DFT results

optB86b-vdW predicts that trigonal Ir2CoSi6 [P-3m1, #164] (-2% [1-100] uniaxial strain) has a DOS within ~0.2 eV of EF of 0.328 states/eV per atom, an energy relative to the unstrained structure of 2.286 meV atom⁻¹ and an axial stress under uniaxial loading (tensile positive) of -2.334 GPa.
PET-MAD-S 1.6 (machine-learned potential) predicts that tetragonal Al2CuRh [P4mm, #99] ((001)-plane biaxial strain: +2%) has an energy relative to the unstrained structure of 7.333 meV atom⁻¹ and an average in-plane normal stress (+ tensile, − compressive) of 4.355 GPa.
PBE0@PBE gives C [Ia-3] a computed direct band gap of 4.310 eV. In experiments on C (diamond, Fd-3m), the smallest direct gap is 7.12 eV (natural diamond, onset of direct absorption, optical absorption).
TPSS gives ZnHfTa2O8 [P2] (remark: doubtful: it includes the strain energy of another functional's geometry) an E_f of -2.8 eV per atom.
MACE-MPA-0 (machine-learned potential) gives Cd2SnGeO6 [R3] a bulk modulus of 153 GPa.
HSE06 hybrid DFT gives rhombohedral In3BiO6 [R3, #146] a computed energy band gap of 2.9 eV.
PET-OMat-S (machine-learned potential) predicts that trigonal Sc2YLaO6 [P-3m1, #164] (+2.25% biaxial strain parallel to (0001), zero out-of-plane strain) has an energy relative to the unstrained structure of 14.40 meV atom⁻¹ and an average in-plane normal stress (+ tensile, − compressive) of 6.691 GPa.
DFT (PBE) gives trigonal IrRb2F6 [P-3m1, #164] a V/N of 18 Å^3/atom. When it is measured, the volume is 16.45 Å³/atom (296 K, diffraction).
DFT (PBEsol) predicts that 2H-silicon (remark: doubtful: the gap is so narrow that the bands may be inverted) has a directional harmonic mean hole mass ⟨1/mh*⟩⁻¹ of 0.263 m_0. When Si (phase not stated) is measured, the hole mass is 0.16 m_e (lowest hole mass).
DFT (PBEsol) gives AlGaPAs [Pmc21] (at 1.5 GPa) (remark: without LO-TO splitting) a top zone-centre optical mode of 441 1/cm.
PET-OMat-S (machine-learned potential) gives InGaAlP3 [P3m1] a V/N of 23 Å^3/atom.
DFT (PBEsol) gives tetragonal Cr2WTiC2 [P4mm, #99] (uniaxial ε_[110] = +1.5%, ε⊥ = 0) a mean nearest-neighbour distance of 1.980 Å, a shortest W–neighbor distance in the first coordination shell of 2.096 Å and a d_max from W to its first coordination shell of 2.168 Å.
PET-OMat-S (machine-learned potential) predicts that ZrAlN2 [P-3m1] has a softest optical mode frequency at q = 0 (negative if unstable) of 146.1 1/cm.
PET-OMat-S (machine-learned potential) predicts that orthorhombic zinc germanium nitride [Pna21, #33] ((001)-plane biaxial strain: -1.5%) has a V/N of 11 Å^3/atom. In the lab, unstrained ZnGeN2 (Pna21) shows a volume of 11.40 Å³/atom (diffraction).
DFT (PBEsol) predicts that Sn2Re2SeTe7 [P3m1] (remark: doubtful) has a maximum atom-resolved spin moment of 0.001 μB.
DFT (PBE) gives NaGe2N3 [Cmc21] (-1.5% uniaxial strain along [010]) a V/N of 13 Å^3/atom.
PET-OMat-S (machine-learned potential) gives Ru3RhCo2Al6 [Cm] (-3.6% biaxial strain in the (001) plane) an energy relative to the unstrained structure of 45.91 meV atom⁻¹ and an average in-plane normal stress (+ tensile, − compressive) of -17.12 GPa.
DFT (PBE) gives monoclinic In8Ag3Ni [C2, #5] (uniaxial ε_[001] = +1%, ε⊥ = 0) (remark: doubtful) a DOS within ~0.4 eV of EF of 0.381 states/eV per atom.
DFT (PBEsol) gives tetragonal GaAuFe2 [P4/mmm, #123] a DOS within ~0.2 eV of EF of 0.743 states/eV per atom, an average Fermi velocity of 2.847 10⁵ m/s, a spin polarization around the Fermi energy of -51.69 % and a maximum atom-resolved spin moment of 2.386 μB.
SevenNet-l3i5 (machine-learned potential) predicts that 1T-MnLi2O2 (+0.5% [0001] uniaxial strain) has a V/N of 10 Å^3/atom. In experiments on unstrained MnLi2O2 (P-3m1), the volume is 9.38 Å³/atom (diffraction).
CHGNet 0.3.0 (machine-learned potential) gives trigonal Al2PSb [P3m1, #156] a softest optical mode frequency at q = 0 (negative if unstable) of 69.64 1/cm.
r2SCAN meta-GGA gives monoclinic VZnSr3O6 [Cc, #9] a maximum atom-resolved spin moment of 0.970 μB.
DFT (PBEsol) gives a nanosheet of zirconium diselenide (uniaxial strain of +6% in the sheet plane, transverse to the shortest primitive vector, no Poisson relaxation) an electron affinity (EA) of 5.2 eV.
rev-vdW-DF2 predicts that Ge2O3H2 [R-3] (+1.5% shear strain between [11-20] and [1-100]) has an electron band mass of 1.05 m_0.
DFT (PBEsol) gives monoclinic NbV2RuO8 [Cm, #8] a V/N of 12 Å^3/atom.
DFT (PBE) gives TiTa [Cmmm] a softest optical mode frequency at q = 0 (negative if unstable) of -31.70 1/cm.
HSE06 hybrid DFT predicts that orthorhombic Ti2N2O [Cmc21, #36] has a computed direct band gap of 3.328 eV.
PBE+D3 predicts that ε-bismuth oxide ((100)-plane biaxial strain: +0.5%) has an energy relative to the unstrained structure of 0.255 meV atom⁻¹ and an average in-plane normal stress (+ tensile, − compressive) of 0.389 GPa.
MACE-MPA-0 (machine-learned potential) predicts that fluorite-type cobalt disilicide [Fm-3m, #225] has a shear modulus (VRH average) of 72.91 GPa, a Hill-averaged Young's modulus of 194.3 GPa, a C11 of 240.9 GPa, a C12 of 170.0 GPa and a C44 of 117.6 GPa. When CoSi2 (Fm-3m) is measured, the Young's modulus is 160 GPa, the C11 is 225 GPa (single crystal, 298 K, ultrasonic), the C12 is 138 GPa (single crystal, 298 K, ultrasonic) and the C44 is 84 GPa (single crystal, 298 K, ultrasonic).
revTPSS gives orthorhombic CuRh [Cmmm, #65] (under an applied pressure of 6 GPa) a DOS within ~0.2 eV of EF of 1.217 states/eV per atom and an average Fermi velocity of 3.570 10⁵ m/s.
vdW-DF gives rhombohedral GaIn2ScO6 [R3, #146] an E_f of -2.2 eV per atom.
MACE-MPA-0+D3(BJ) (machine-learned potential) gives Hg3S2Se [C2] a bulk modulus of 26 GPa.